Computed values

With r²SCAN, we obtain for GaVF6 (R-3) (+2.25% (0001) biaxial strain, out-of-plane dimension fixed) a maximum local spin moment of 1.658 μB, a strain-induced change in total energy of 2.147 meV atom⁻¹ and an average in-plane normal stress (+ tensile, − compressive) of 1.190 GPa.
With HSE, we obtain for TiLiTe2 (P-3m1) a maximum local spin moment of 0.976 μB.
Calculations on MnK2Cl4Br2 (I4/mmm) ((001) in-plane biaxial strain of -1.2%) with DFT-LDA yield a maximum local spin moment of 2.746 μB.
Calculations on rhombohedral FeBiO3 ((10-10) in-plane biaxial strain of -2%) with MS-B86bl yield a maximum local spin moment of 3.890 μB. Measurements on unstrained FeBiO3 (R3c) find an ordered moment of 3.8 μB (for Fe, approximate).
With r2SCAN+rVV10, we obtain for MoV2TiO6 (R3) (remark: doubtful) a maximum local spin moment of 1.723 μB.
With LDA+SOC, we obtain for VTe2 (P-6m2) a maximum local spin moment of 0.799 μB and a max. abs. orbital moment on a single atom of 0.012 μB.
With GGA-PBEsol, we obtain for Hf4Ti (R-3m) (remark: doubtful) a maximum local spin moment of 0.825 μB.
Calculations on NiSnO3 (R-3) (-2.25% uniaxial strain along [11-20]) with MGGAC yield a maximum local spin moment of 1.730 μB.
With HISS, we obtain for Pt2MoSe4Te2 (P-3m1) a maximum local spin moment of 2.402 μB.
Calculations on MnNa3H6 (R-3) with AM05 yield a maximum local spin moment of 2.125 μB.
With HISS, we obtain for ReLiCl6 (C2/m) a maximum local spin moment of 1.478 μB.
With HSE, we obtain for In2MnS2Se2 (P1) (in the unit cell of MnGa2S2Se2) a maximum local spin moment of 4.402 μB.
With PBEsol+SOC, we obtain for CrBiO3 (R3c) a maximum local spin moment of 2.642 μB and a max. abs. orbital moment on a single atom of 0.039 μB. In experiments on CrBiO3 (C2/c), the ordered moment is 2.55 μB (for Cr, by neutron diffraction).
With PBEsol+SOC, we obtain for Co2GeS4 (I-42m) a maximum local spin moment of 1.098 μB and a max. abs. orbital moment on a single atom of 0.079 μB.
With r2SCAN+SOC, we obtain for MoRb2Cl4Br2 (I4/mmm) (in the unit cell of Cs2MoCl4Br2) a maximum local spin moment of 1.699 μB and a max. abs. orbital moment on a single atom of 0.018 μB.
Calculations on ZrGd3O (P-4m2) with HSE yield a maximum local spin moment of 7.146 μB.
Calculations on VCs2I3F (Immm) with r²SCAN yield a maximum local spin moment of 2.459 μB.
With optB88-vdW, we obtain for NiWO4 (P2/c) (+1.5% biaxial strain in the (010) plane, other dimensions held) (remark: not the ground state) a maximum local spin moment of 1.573 μB. Experiment gives unstrained NiWO4 (P2/c) an ordered moment of 2.25 μB (single crystal, for Ni, single-crystal neutron diffraction).
With DFT-LDA, we obtain for BiYCu2O6 (R3) a maximum local spin moment of 0.000 μB.
Calculations on ilmenite-type MnNiO3 (R-3) (-1% biaxial strain in the (0001) plane) with GGA-PBEsol yield a maximum local spin moment of 2.235 μB, a strain-induced change in total energy of 2.198 meV atom⁻¹ and an average in-plane normal stress (+ tensile, − compressive) of -3.934 GPa. In experiments on unstrained MnNiO3 (R-3), the ordered moment is 2.2 μB (for Mn, neutron diffraction).
With HSE, we obtain for corundum-type V2O3 (R-3c) ((10-10) in-plane biaxial strain of -2.4%) a maximum local spin moment of 1.645 μB, a strain-induced change in total energy of 12.30 meV atom⁻¹ and an average in-plane normal stress (+ tensile, − compressive) of -8.096 GPa. In experiments on unstrained V2O3 (R-3c), the ordered moment is 1.2 μB (for V).
With SCAN+rVV10, we obtain for K3LaTb2S6 (C2/m) a maximum local spin moment of 5.855 μB.
Calculations on MnMgC2O6 (R-3) with HSE yield a maximum local spin moment of 4.510 μB.
Calculations on AlTiBiLaO6 (R3) with HSE03 yield a maximum local spin moment of 0.726 μB.
Calculations on BiMn2BaAs (I4mm) with M06-SX (remark: not the ground state) yield a maximum local spin moment of 4.232 μB.
Calculations on CeNaSe2 (R-3m) with DFT-LDA yield a maximum local spin moment of 0.850 μB.
Calculations on VMgO3 (Cmcm) ((100) in-plane biaxial strain of +0.8%) with PBEsol+U yield a maximum local spin moment of 1.041 μB.
Calculations on CuKCs2F6 (Fm-3m) ((111) in-plane biaxial strain of -2.4%) with GGA-PBEsol yield a maximum local spin moment of 1.122 μB, a strain-induced change in total energy of 3.878 meV atom⁻¹ and an average in-plane normal stress (+ tensile, − compressive) of -1.481 GPa.
With DFT-LDA, we obtain for FeLiBr4 (Cmmm) a maximum local spin moment of 3.547 μB.
Calculations on FeEu2H6 (Fm-3m) ((001) in-plane biaxial strain of -0.5%) with PBEsol+SOC yield a maximum local spin moment of 6.507 μB and a max. abs. orbital moment on a single atom of 0.392 μB.
With r2SCAN+rVV10, we obtain for CaMnSe2O8 (C2/m) (on the lattice of CaMnS2O8) a maximum local spin moment of 4.323 μB.
With r²SCAN, we obtain for GeCu2O4 (Fddd) (+2% (110) biaxial strain, out-of-plane dimension fixed) a maximum local spin moment of 0.681 μB, a strain-induced change in total energy of 6.870 meV atom⁻¹ and an average in-plane normal stress (+ tensile, − compressive) of 4.896 GPa. In experiments on GeCu2O4 (I41/amd), the ordered moment is 0.89 μB (for Cu, roughly, at 2 K, by neutron diffraction, on a powder).